DFT results

Within HSE06, the (10-10) facet of Y3Sb2S [P-3m1] (14.4 Å slab) is found to have a calculated band gap of 0.00 eV.
A (001)-oriented film of Al2Cr (~12 Å thick, outermost Al replaced by Ga) was studied in HSE06, where its calculated band gap equals 0.00 eV.
Within HSE06, Ga6YLa2 [R-3m] is found to have a calculated band gap of 0.00 eV.
The (100) facet of BiCdBaF [P4/nmm] (4.6 Å slab) was studied in HISS+SOC, where its calculated band gap equals 0.75 eV.
SnAuAs [C2] was studied in HISS, where its calculated band gap equals 0.35 eV.
Within HSE06, a (0001)-oriented film of Zn2Pt3 (approx. thickness: 11 Å, orientation: {111} (parent cubic basis), substitution: Ni for outermost Pt) is found to have a calculated band gap of 0.00 eV.
Within HISS, ordered Hf0.2Zr0.8C [I4/mmm] is found to have a calculated band gap of 0.00 eV.
Within PBEsol, PrAsO4 [I41/a] is found to have a calculated band gap of 0.00 eV.
PdPb2 [I4/mcm] was studied in SG4, where its calculated band gap equals 0.00 eV. In the lab, PdPb2 (I4/mcm) shows a band gap of 0 eV (a metal, no gap).
Within r²SCAN+D3(BJ), the (101) facet of CuCsF3 [P4/mbm] (10.0 Å slab) is found to have a calculated band gap of 1.08 eV.
The (001) facet of SnPd6Mg5 [P2/m] (19.9 Å slab) was studied in HSE06, where its calculated band gap equals 0.00 eV.
Within HSEsol, the (100) facet of Cs4TeHI [I4mm] (11.3 Å slab) is found to have a calculated band gap of 2.09 eV.